Computed values

fluorite-type Ga$_2$Au
functional: r²SCAN
intrinsic resistivity at 300 K: 10 μΩ·cm
expt.: resistivity 12.9 μΩ cm (293 K, quoted from Jan and Pearson)